Calculated properties

Formula & Space group & Case & Method & Remark & Result & experimental value \\
\hline
GaAlO3 (gallium aluminum oxide) & R3c, no. 161 & under biaxial strain of +0.75% in the (0001) plane & DFT-PBEsol & - & unit-cell parameter a 4.927 Å; unit-cell edge length c 13.14 Å; crystallographic density Dx 5.219 g/cm^3; avg. NN distance rNN 1.894 Å; distance from oxygen to the closest atom in its first coordination shell 1.886 Å; longest O–X distance (X = first-shell neighbor) 2.102 Å & - \\
Sn2RbAsBr2 & P-6m2, no. 187 & +2.25% shear deformation between [1-100] and [11-20] & PET-OMAD-S (machine-learned potential) & - & strain energy 0.334 meV atom⁻¹; shearing stress 0.159 GPa & - \\
Sn2GeSi5 & Cm, no. 8 & - & DFT (r2SCAN) & - & formation energy 0.13 eV atom⁻¹ & - \\
Ta5WN3 & Cm & - & DFT (r2SCAN) & - & density of states N(E) averaged over approximately EF ± 0.2 eV 0.424 states/eV per atom & - \\
zinc-blende gallium(III) nitride & F-43m, no. 216 & - & DFT (LDA) & without LO-TO splitting & ω_max(Γ) 592 cm-1 & highest zone-centre phonon = 552 cm⁻¹ \\
Ni2GeSi & Pmn21, no. 31 & - & SevenNet-0 (machine-learned potential) & - & Voigt–Reuss–Hill shear modulus 31.23 GPa; E_VRH 87.54 GPa; Poisson's ratio (Hill) 0.402; speed of sound (longitudinal, polycrystalline) 5.206 km s⁻¹; isotropic aggregate VS 2.110 km s⁻¹; elastic Debye temperature θD 303.2 K & - \\
PbHgS2 (lead mercury sulfide) & P3m1, no. 156 & - & HSE06@PBE & - & calculated energy gap 1.40 eV & - \\
w-aluminium nitride & - & under biaxial strain of -1% in the (0001) plane & GW (G₀W₀@LDA) & - & calculated energy gap 5.89 eV & unstrained AlN (hexagonal, P63mc): band gap = 5.9 eV (293 K) \\
2H-molybdenum(IV) telluride & P63/mmc, no. 194 & under biaxial strain of +2% in the (0001) plane & rev-vdW-DF2 & - & out-of-plane strain normal to (0001) -1.037 % & - \\
Ga4Br7 (gallium bromide) & R-3m, no. 166 & - & DFT-PBEsol & - & orientationally averaged effective hole mass (harmonic average) 2.012 m_e & - \\
LiLaRu2O6 (lithium lanthanum ruthenium oxide) & Imm2, no. 44 & - & MACE-MPA-0 (machine-learned potential) & - & formation energy -1.85 eV atom⁻¹ & - \\
NaSnP (sodium tin phosphide) & P63mc, no. 186 & under biaxial strain of +2% in the (10-10) plane & DFT-PBE & - & lowest zone-centre optic mode frequency (negative when imaginary) 26.47 cm-1 & - \\
CdCl2-type nickel dichloride & - & ε_biax = +2% in the (0001) plane, all other strains zero & TASK & - & net magnetic moment μ 0.67 μB per atom & - \\
HfZrNbSe6 (hafnium zirconium niobium selenide) & P3m1, no. 156 & - & rev-vdW-DF2 & - & density of states N(E) averaged over approximately EF ± 0.2 eV 0.337 states/eV per atom & - \\
P2TeO8 & C2/m & - & MACE-MPA-0+D3(BJ) (machine-learned potential) & without LO-TO splitting & ω_max(Γ) 1203 cm-1 & - \\
intermetallic SrAg2ZrSn2 & R3m, no. 160 & - & AM05 & - & lowest zone-centre optic mode frequency (negative when imaginary) 59.63 cm-1 & - \\
L11 CuNi & R-3m, no. 166 & [0001] axis strained uniaxially by -1.5% & DFT-PBEsol & - & atomic volume 10.7 Å^3/atom & - \\
ZrTa7C8 & P2/m & - & DFT-PBEsol & - & atomic volume 11.2 Å^3/atom & - \\
CsZnNiF6 (cesium zinc nickel fluoride) & Imma, no. 74 & - & PBE+U & - & largest on-site spin moment 2.300 μ_B & - \\
β-Sn3N4 & P63/m & -3% uniaxial strain along [0001] & PET-MAD-S 1.6 (machine-learned potential) & - & strain energy 10.89 meV atom⁻¹; uniaxial stress (tension positive) -6.949 GPa & - \\
ScTaO4 & P21 & +4.5% biaxial strain in the (100) plane, other dimensions held & DFT-PBEsol & - & avg. NN distance rNN 2.029 Å; distance from tantalum to the closest atom in its first coordination shell 1.957 Å; longest Ta–X distance (X = first-shell neighbor) 2.343 Å & - \\
ScIn2AlO6 (scandium indium aluminum oxide) & P-6m2, no. 187 & - & DFT (LDA) & - & bulk modulus B 191 GPa & - \\
AlPS4 & I222 & - & DFT (LDA) & doubtful: it relaxed to a cell whose proportions differ from the given one's by over 8% & formation energy -0.65 eV atom⁻¹ & - \\
Eu2PtNi6P4 & Pmn21 & - & PBE+U & - & unit-cell parameter a 3.798 Å; cell length b 9.347 Å; unit-cell edge length c 10.66 Å & - \\
α-LiAlO2 & R-3m & +0.8% uniaxial strain along [1-100] & DFT-PBE & - & unit-cell parameter a 2.845 Å; unit-cell edge length c 14.35 Å; crystallographic density Dx 3.281 g/cm^3; avg. NN distance rNN 1.979 Å; distance from aluminum to the closest atom in its first coordination shell 1.931 Å; longest Al–X distance (X = first-shell neighbor) 1.944 Å & unstrained LiAlO2 (R-3m): a = 2.799, c = 14.18 Å; unstrained LiAlO2 (α, R-3m): density = 3.41 g/cm³ \\
ZrSSe & - & sheet, on the lattice of PtSSe & DFT-PBEsol & - & avg. NN distance rNN 2.574 Å; separation of the outermost nuclei along the surface normal 3.086 Å; mean bond length between the Zr site and its 6 nearest neighbours 2.598 Å & - \\
ScTlS2 (scandium thallium sulfide) & P63/mmc, no. 194 & under biaxial strain of -2% in the (10-10) plane & DFT-PBEsol & without LO-TO splitting & ω_max(Γ) 364 cm-1 & - \\
zinc silicon nitride (ZnSiN2) & P-6m2, no. 187 & - & r²SCAN+D3(BJ) & - & formation energy -0.12 eV atom⁻¹ & - \\
Cs2PbO3 (cesium lead oxide) & Cmc21, no. 36 & at 2 gigapascals & TPSS & doubtful & orientationally averaged effective hole mass (harmonic average) 2.902 m_e & - \\
ZrSiC2 & R3m, no. 160 & [0001] axis strained uniaxially by +0.8% & DFT-PBEsol & - & lowest zone-centre optic mode frequency (negative when imaginary) 128.5 cm-1 & - \\
SnGe2N4 & Imma, no. 74 & under biaxial strain of -1% in the (001) plane & DFT (LDA) & - & calculated energy gap 1.02 eV & - \\
CsRbYTlCl6 & F-43m & on the lattice of CsRbScTlCl6 & PBE0 & - & calculated minimum direct band gap 5.244 eV & - \\